Task: estimate the DFT-PBE result for Nb2LiNaO6 (space group R3) (+0.8% (0001) biaxial strain).
Answer: volume 12.5 Å³ per atom

Q: What does DFT (LDA) give for Zn6Te5S (space group P31m)?
A: The volume is 26.2 Å³ per atom.

Task: estimate the PET-OMat-S+D3(BJ) (machine-learned potential) result for Ba2ZrTiO6 (space group P4/mmm) (-1.5% uniaxial strain along [001]).
Answer: volume 13.8 Å³ per atom

Task: estimate the DFT-PBEsol result for B2 MgGd.
Answer: volume 27.0 Å³ per atom
Measurements on it find a volume of 27.96 Å³/atom (diffraction).

Q: What does PET-MAD-S 1.6 (machine-learned potential) give for RbCs5Cl6 (space group P2/m)?
A: The volume is 34.7 Å³ per atom.

Task: estimate the DFT-PBEsol result for ZrPt3Si3Ge (space group Pm) (+2% biaxial strain in the (001) plane).
Answer: volume 16.0 Å³ per atom

Q: What does rev-vdW-DF2 give for Ge4SSe2Te (space group Pm) (-3% uniaxial strain along [010])?
A: The volume is 24.2 Å³ per atom.

Task: estimate the PET-OMat-S (machine-learned potential) result for Ga3AlO6 (space group R3) (+1.5% (0001) biaxial strain).
Answer: volume 9.9 Å³ per atom

Q: What does vdW-DF-cx give for SnPbLi2 (space group P4/mmm) (ε_[110] = -3%, uniaxial)?
A: The volume is 21.2 Å³ per atom.

Q: What does DFT-PBEsol give for Heusler MnNi2Ge (space group Fm-3m) (at 3 GPa)?
A: The volume is 11.5 Å³ per atom.

Task: estimate the rVV10 result for alpha-SnO (+2% (001) biaxial strain).
Answer: volume 19.1 Å³ per atom
As measured, unstrained SnO (P4/nmm) has a volume of 18.13 Å³/atom (296 K, diffraction).

Q: What does DFT-PBE give for PtSnRb4Br12 (space group P-3m1)?
A: The volume is 40.1 Å³ per atom.